Calculated properties

Ti3IrO (space group Cmcm); a learned potential, Reuss's bound at 300 K, on a structure that the potential relaxed and DFT didn't; Reuss-averaged bulk modulus BR at 300 K (ML potential) 198.1 GPa
AlB2-type MgB2 (space group P6/mmm); r2SCAN meta-GGA; heat of formation -0.18 eV per atom [experiment: formation enthalpy = -55.66 kJ/mol, or -0.1923 eV/atom (calorimetry)]